## Ag₂Co₂In₃Sb₃ (space group P3m1), at 4 GPa
PET-OMAD-S (machine-learned potential) results
volume per atom: 19.8 A^3/atom

## Pb₂SeTe₃Zn₂ (space group P4̄m2)
PBEsol results
volume per atom: 33.7 A^3/atom

## BeCu₂Se₄Sn (space group Fmm2)
r²SCAN results
volume per atom: 21.5 A^3/atom

## L10 GaMn, +3% uniaxial strain along [110]
PET-OMat-S (machine-learned potential) results
remark: not the ground state; doubtful: it relaxed to a cell whose proportions differ from the given one's by over 8%
volume per atom: 13.6 A^3/atom

## C₄H₁₀Cl₂N₁₀Zn (space group C2/c), +1.2% biaxial strain in the (001) plane
PET-MAD-S 1.6+D3(BJ) (machine-learned potential) results
volume per atom: 10.9 A^3/atom
experiment: unstrained C4H10Cl2N10Zn (C2/c): volume = 11.06 Å³/atom (120 K, diffraction)

## Mg6Pd8SbAs (space group P2/m)
PET-MAD-S 1.6 (machine-learned potential) results
volume per atom: 16.0 A^3/atom

## Ir3Rh (space group I4/mmm)
MACE-MPA-0 (machine-learned potential) results
volume per atom: 14.3 A^3/atom

## Pd6Ni2AgSn3 (space group C2/m)
MACE-MPA-0 (machine-learned potential) results
volume per atom: 16.1 A^3/atom

## CNa₄OSr (space group P6̄m2)
MACE-MPA-0 (machine-learned potential) results
volume per atom: 22.0 A^3/atom

## AgAl₆NiRu₂ (space group Amm2)
PET-OMat-S (machine-learned potential) results
volume per atom: 14.1 A^3/atom

## Al₂GaIn₃Sb₆ (space group Cm), Cm order with 50% unlike pairs
PBEsol results
volume per atom: 31.7 A^3/atom

## C12H12Sb2S2 (space group P-1), at 3 GPa
r2SCAN+D3(BJ) results
volume per atom: 10.7 A^3/atom

## C₂SiSn₃ (space group P1), at 5 GPa
PBEsol results
volume per atom: 18.1 A^3/atom

## Ga4S4SeTe (space group C2/m)
PBEsol results
volume per atom: 19.1 A^3/atom

## Al₅CoMoRu₅ (space group I4̄m2)
r²SCAN results
volume per atom: 13.2 A^3/atom

## Pt₈Rh (space group I4/mmm)
GFN1-xTB (tight binding) results
volume per atom: 17.1 A^3/atom

## Hg₅S₄SeTeZn (space group Pm)
r²SCAN results
volume per atom: 26.9 A^3/atom

## GeH₈ (space group I4̄m2), at 1 GPa
LDA results
volume per atom: 8.1 A^3/atom

## Ge₃SiSr₄ (space group Cm)
PBEsol results
volume per atom: 27.6 A^3/atom

## Kr (space group P63/mmc), at 1 GPa
LDA results
volume per atom: 34.0 A^3/atom

## MgPb3S3Se (space group R3m)
AM05 results
volume per atom: 24.5 A^3/atom

## Al₆AsN₂P₃ (space group P3m1), -1% biaxial strain in the (0001) plane
PBEsol results
volume per atom: 17.0 A^3/atom

## N₂Se₂Sr₅ (space group C2/m), at 4 GPa
PBEsol results
volume per atom: 23.9 A^3/atom

## BrCaO₆Rh (space group P312), -2.4% biaxial strain in the (0001) plane
PBEsol results
volume per atom: 12.2 A^3/atom